DFT results

We ran r2SCAN on orthorhombic Ta3Hf2N5 in Amm2, #38 and found that its crystallographic density D_x is 14.38 g/cm3, its mean nearest-neighbour distance is 2.231 Å, its lattice parameter a is 2.888 Å, its b is 2.988 Å, its length of lattice vector c is 25.95 Å and its average nearest-neighbor distance at the 6-coordinate Hf site is 2.276 Å.

When tetragonal Sr3ZrTi2O9 in P4/mmm, #123 (under biaxial strain of -3% in the (001) plane) is calculated with rigid-ion Morse (force field), the strain-induced change in total energy is 27.52 meV/atom and the mean in-plane stress σ_∥ (positive = tensile) is -12.11 GPa.

Measurements on GaN (F-43m) find a Knoop hardness of 1830 kgf/mm² (zincblende). Measurements on GaN (P63mc) find a longitudinal speed of sound of 7.799 km/s (single crystal, average of measured single-crystal elastic constants), a transverse speed of sound of 4.444 km/s (single crystal, average of measured single-crystal elastic constants) and a Debye temperature of 600 K (298 K). We ran MACE-MPA-0 (machine-learned potential) on zinc blende GaN in F-43m, #216 and found that its calculated Vickers hardness (empirical relation) is 14.77 GPa, its polycrystalline longitudinal sound velocity is 6.901 km s⁻¹, its polycrystalline shear wave velocity is 4.054 km s⁻¹ and its Debye temperature (elastic) is 589.7 K.

When trigonal WMoSSe3 in P3m1, #156 is calculated with TASK, the conduction-band effective mass is 0.66 m0.

When trigonal ScGaAl2N4 in P3m1, #156 is calculated with PBE, the conduction-band effective mass is 0.94 m0.

Experiment gives Fe3O4 (Fd-3m) a saturation moment per atom of 0.586 μB (approximate). When magnetite (Fe3O4) in Fd-3m, #227 is calculated with PBEsol, the magnetic moment per atom is 0.57 μB/atom.

When cubic Cu3Ga in Pm-3m, #221 (in the Ni3Ga lattice) is calculated with SevenNet-0 (machine-learned potential) (remark: without LO-TO splitting), the highest Γ-point phonon frequency is 250 cm⁻¹.

When MnFe in P-6m2 is calculated with LDA, the mean atomic volume is 9.8 A^3/atom.